Simulation summary

Crystal & Space group & Case & Theory & Result & measured \\
\hline
TiSi₃C₄ & No. 115 & (001)-plane biaxial strain: -2% & HSEsol & calculated band gap 1.69 eV & - \\
LiI (lithium iodide) & No. 225 & - & PET-OMAD-S (machine-learned potential) & longitudinal speed of sound in a polycrystal 3.102 km/s; transverse speed of sound in a polycrystal 1.859 km/s; elastic Debye temperature 207.7 K & longitudinal speed of sound = 2.85 km/s (298 K), transverse speed of sound = 1.608 km/s (isotropic speed), Debye temperature = 200 K (from the low-temperature heat capacity) \\